Within LDA, C3HClTe3 [#14] (2 GPa) is found to have an average electron effective mass of 0.82 m_e.
Within HSE, Mg3BeN2O [#123] is found to have a c33 of 341.0 GPa, a c44 of 45.33 GPa, a ν_VRH of 0.269, a longitudinal wave velocity of the polycrystalline aggregate of 9.007 km/s, a transverse sound velocity v_t of the polycrystalline aggregate of 5.066 km/s and a Debye temperature from elastic wave velocities of 774.1 K.
C22H24S2 [#2] was studied in M08-SO, where its calculated bandgap energy equals 5.84 eV.
intermetallic Sc5Ir4Pd [#123] was studied in MACE-MPA-0 (machine-learned potential), where its lowest zone-center optical phonon frequency (negative if imaginary) equals 48.49 cm⁻¹.
Within HSEsol, Heusler MnCo2Sn (biaxially strained by +1% in the (111) plane) is found to have a calculated bandgap energy of 0.00 eV.
Within GGA-PBEsol, Al2ZrO5 [Cmcm] is found to have an average electron effective mass of 1.46 m_e.
Within r²SCAN, yttria [#61] is found to have a cell volume per atom of 14.3 Å³ per atom. Measurements on Y2O3 (Ia-3) find a volume of 14.87 Å³/atom (diffraction).
NbCo6Cu5 [Cmmm] was studied in HSE (remark: doubtful: it relaxed to a cell whose proportions differ from the given one's by over 8%), where its net spin moment equals 0.88 μB/atom.